Calculated properties

| crystal | symmetry | system | theory | remark | result | measured |
|---|---|---|---|---|---|---|
| Rb2PtS2 | Immm | - | PBE0@PBE | - | computed widest gap near the Fermi level 3.002 eV; computed gap between filled and empty levels 3.002 eV | - |
| hexagonal ordered Ta$_{0.25}$Nb$_{0.75}$N | P$\bar{6}$m2 | O-for-N substitution (next to 3 Nb and 3 Ta), 1 out of 16 | SevenNet-0 (machine-learned potential) | - | substitution energy -1.32 eV | - |
| GeSb2Te4 | R-3m | In substituting for Ge, 1 in 4 | PBEsol | - | density of states within about 0.4 eV of the Fermi level 0.447 states/eV per atom | - |
| rhombohedral Al$_2$CTe | R3m | Cd-for-Al substitution (4-fold site), 1 out of 32 | r2SCAN | - | substitution energy 1.49 eV | - |
| TiTa2NbC4 | P2/m | B substituting for C (next to 1 Nb, 3 Ta and 2 Ti), 25% B | PBEsol | - | density of states within about 0.4 eV of the Fermi level 0.311 states/eV per atom | - |
| TaSe2 | - | sheet | r2SCAN | - | work function 4.82 eV | - |
| (100) orthorhombic FeNiB$_2$ surface | Pmn2$_1$ | 6.1 Å thin film | r2SCAN | doubtful: it includes the strain energy of another functional's geometry | surface energy 3.22 J/m² | - |
| phenacite-type Ge$_3$N$_4$ | - | neutral missing N atom (site 2 of 2), Ge-rich environment, 28 atoms per supercell | PET-OMat-S (machine-learned potential) | - | defect formation energy 2.18 eV | - |
| monoclinic Ga$_6$Al$_5$InAs$_3$Sb$_9$ | Cm | - | r2SCAN | - | mean electron mass 0.09 electron masses | - |
| PdPtTe2 | P21/m | Ag substituting for Pt, 25% Ag | LAK | - | density of states within about 0.4 eV of the Fermi level 0.458 states/eV per atom | - |
| (11$\bar{2}$0) delafossite PdCoO$_2$ surface | R$\bar{3}$m | 5.7 Å thin film | PBE | - | density of states within about 0.2 eV of the Fermi level 0.675 states/eV per atom | - |
| orthorhombic VOBr | Pmmn | sheet, layer number N = 1 | LDA | - | work function 5.23 eV | - |
| monoclinic CdZn$_5$Te$_3$Se$_3$ | Cm | - | Stillinger-Weber (force field) | - | elastic Debye temperature 256.2 K | - |
| cubic Ho$_3$ScN$_4$ | Pm$\bar{3}$m | neutral missing N atom (next to 6 Ho), 32-atom host supercell | PBEsol | not the ground state; doubtful: the cells may be in different spin or electronic states, so their differences needn't come from the stated change | net spin moment of the cell 47.66 μB; largest spin moment on one atom 3.829 μB | - |
| TaCr2 | P63/mmc | - | PBEsol | - | energy of formation -0.11 eV per atom | TaCr2 (Fd-3m): formation enthalpy -26.99 kJ/mol (298 K, heat capacity combined with earlier thermochemical measurements) |
| monoclinic BaTeO$_3$ | P2$_1$/m | - | PBEsol | - | volume 18.1 Å³ per atom | volume 18.76 Å³/atom (diffraction) |
| monoclinic ordered Ga$_{0.5}$Al$_{0.5}$Sb | Cm | - | LDA | - | computed widest gap near the Fermi level 0.283 eV; computed gap between filled and empty levels 0.283 eV | - |
| orthorhombic ordered Ba$_{0.5}$Sr$_{0.5}$Hf$_{0.5}$Ti$_{0.5}$O$_3$ | Pmm2 | - | PBEsol | - | energy of formation -3.31 eV per atom | - |
| (110) B2 NiAl surface | Pm$\bar{3}$m | 10.2 Å thin film | r2SCAN | doubtful: it includes the strain energy of another functional's geometry | surface energy 1.80 J/m² | - |
| (11$\bar{2}$0) hexagonal ordered Hf$_{0.5}$Zr$_{0.5}$C surface | P$\bar{6}$m2 | 6.7 Å thin film | PBEsol | - | work function 3.65 eV | - |
| hexagonal YFeNi$_4$ | P$\bar{6}$m2 | - | PBEsol | - | density of states within about 0.4 eV of the Fermi level 1.119 states/eV per atom; spin polarisation near the Fermi level -44.05 %; largest spin moment on one atom 2.517 μB | - |
| trigonal VPtS$_4$ | P$\bar{3}$m1 | Sb-for-Pt substitution, 1 out of 4 | rev-vdW-DF2 | - | density of states within about 0.4 eV of the Fermi level 0.553 states/eV per atom; spin polarisation near the Fermi level 57.39 %; net spin moment of the cell 4.928 μB; largest spin moment on one atom 1.245 μB | - |
| Nowotny–Juza LiZnP | - | - | PET-OMAD-S (machine-learned potential) | - | shear modulus (Hill average) 54.09 GPa; Young's modulus (Hill average) 128.3 GPa; elastic constant C11 130.6 GPa; elastic constant C12 36.97 GPa; elastic constant C44 59.57 GPa; Poisson's ratio (Hill average) 0.186 | - |
| ZrSnS2Se2 | Pm | sheet, 1 layer | LDA | - | density of states within about 0.2 eV of the Fermi level 0.191 states/eV per atom | - |
| monoclinic ordered AlP$_{0.5}$As$_{0.5}$ | Cm | Sn-for-As substitution (site 3 of 3), 8.33% Sn doping | r2SCAN | - | largest spin moment on one atom 0.118 μB | - |
| rock-salt AgCl | Fm-3m | (001) surface, 10.9 Å film | PBEsol | - | ionization potential 5.46 eV | AgCl (Fm-3m): ionisation energy 6 eV (photoemission threshold) |
| (110) double perovskite Ba$_2$CaMoO$_6$ surface | - | 11.8 Å thin film | PBE | - | electron affinity 2.82 eV | - |
| monoclinic Nb$_4$C$_4$N | Cm | - | PBEsol | - | density 6.830 g/cm³; mean distance to the nearest neighbour 2.137 Å; lattice constant a 9.843 Å; lattice constant b 4.345 Å; lattice constant c 6.963 Å; β of the conventional cell 134.9 ° | - |
| trigonal TiFeS$_2$ | P$\bar{3}$m1 | - | AM05 | - | density of states within about 0.2 eV of the Fermi level 0.800 states/eV per atom; mean Fermi velocity 2.251 10⁵ m/s; spin polarisation near the Fermi level -56.78 %; largest spin moment on one atom 2.491 μB | - |
| Ni3Sn4 | C2/m | (110) surface, 7.7 Å film | MACE-MPA-0 (machine-learned potential) | - | surface energy 0.99 J/m² | - |
| (010) monoclinic ordered ZnS$_{0.5}$Se$_{0.25}$Te$_{0.25}$ surface | Cm | 4.0 Å thin film | PBE | - | surface energy 0.22 J/m² | - |
| (110) cristobalite-like GeSe$_2$ surface | I$\bar{4}$2d | 14.3 Å thin film | PBE | - | ionization potential 5.89 eV | - |